{"formula": "NiCoO2", "sg": "No. 166", "xc": "PBEsol+DMFT", "largest screened d-shell local moment in the paramagnetic phase [Bohr magnetons]": 0.522, "highest instantaneous on-site magnetic moment of the d electrons [Bohr magnetons]": 1.091, "quasiparticle mass renormalisation": 2.850}
{"formula": "Cd2Pb2SeTe3", "sg": "R3m", "xc": "PBEsol", "remark": "without LO-TO splitting", "top zone-centre optical mode [cm^-1]": 170}
{"formula": "LiIrBi2O6", "sg": "R3", "xc": "PBEsol", "volume [Å³/atom]": 12}
{"formula": "SrCu3Si2", "sg": "No. 191", "xc": "HISS", "DOS within ~0.2 eV of EF [states/eV per atom]": 0.335}
{"formula": "AlScIn2N4", "sg": "No. 8", "xc": "vdW-DF2", "remark": "doubtful: it includes the strain energy of another functional's geometry", "formation energy per atom [eV/atom]": -0.6}
{"formula": "MgPt3Se8", "sg": "No. 166", "xc": "r2SCAN+D3(BJ)", "volume [Å³/atom]": 22}
{"formula": "CaMgAu2", "sg": "No. 123", "case": "[100], [001] shear strain component = +2.4%", "xc": "HISS", "calculated bandgap energy [eV]": 0.0}
{"formula": "PtAl5", "sg": "No. 12", "xc": "r2SCAN", "DOS within ~0.2 eV of EF [states/eV per atom]": 0.306}
{"formula": "zincblende MgSe", "case": "biaxially strained by +2.4% in the (111) plane", "xc": "r2SCAN", "energy difference ΔE with respect to the unstrained lattice [meV atom⁻¹]": 8.433, "mean biaxial stress (tension positive) [GPa]": 2.095}
{"formula": "Sc3InB4", "sg": "Pmmm", "xc": "LDA", "DOS within ~0.2 eV of EF [states/eV per atom]": 0.389}
{"formula": "GeSnO3", "sg": "R-3c", "xc": "r2SCAN", "lowest Γ-point phonon frequency excluding acoustic modes (imaginary reported as negative) [cm^-1]": -116.6, "ε∞ (isotropic average)": 6.100, "n_avg (long-wavelength limit, mean over directions)": 2.470, "birefringence (ne − no)": -0.069}
{"formula": "K2Li2MgZnTe4", "sg": "Cm", "xc": "vdW-DF-C09", "volume [Å³/atom]": 30}
{"formula": "Sc2N", "sg": "No. 141", "xc": "PBEsol", "bulk modulus B0 [GPa]": 119}
{"formula": "Zr2Co", "sg": "No. 139", "xc": "LAK", "formation energy per atom [eV/atom]": -0.2, "measured": "Zr2Co (I4/mcm): formation enthalpy -79.19 kJ/mol (298 K, direct synthesis calorimetry)"}
{"formula": "CdAgPt2In2", "sg": "P-4m2", "xc": "BEEF-vdW", "volume [Å³/atom]": 23}
{"formula": "ScNi4Cu", "sg": "F-43m", "xc": "mBEEF", "volume [Å³/atom]": 12}
{"formula": "CsRbAu2O4", "sg": "No. 38", "case": "1 GPa", "xc": "HSE06", "calculated minimum direct band gap [eV]": 3.804}
{"formula": "Mg2SeTe", "sg": "No. 122", "xc": "r2SCAN", "largest normal-mode wavenumber at the simulation cell's Brillouin-zone center [cm^-1]": 304.5}
{"formula": "YCuOSe", "sg": "No. 129", "case": "2.5 GPa", "xc": "PBEsol", "static relative permittivity": 18}
{"formula": "SrMgZnSi2", "sg": "I-4m2", "case": "on the lattice of SrAgZnSi2", "xc": "LDA", "calculated bandgap energy [eV]": 0.0}
{"formula": "Na3HF2", "sg": "Immm", "xc": "HSE06", "calculated bandgap energy [eV]": 5.9}
{"formula": "Ta2MoCB2", "sg": "No. 6", "xc": "PBEsol", "DOS within ~0.2 eV of EF [states/eV per atom]": 0.364, "Hill-averaged shear modulus GH [GPa]": 161.7, "Hill Young's modulus EH [GPa]": 407.2, "unscreened plasma energy averaged over polarisation directions [eV]": 3.171, "orientation-averaged ρλ product [10⁻¹⁶ Ω m²]": 19.29, "Voigt-Reuss-Hill Poisson ratio ν_VRH": 0.259}
{"formula": "InRhF6", "sg": "No. 148", "xc": "r2SCAN+SOC", "average electron effective mass [m₀]": 2.13}
{"formula": "Sr3CaSe8", "sg": "P2", "xc": "PET-OMat-S (machine-learned potential)", "isotropic aggregate VS [km/s]": 1.769, "Debye temperature derived from elastic moduli [K]": 191.3}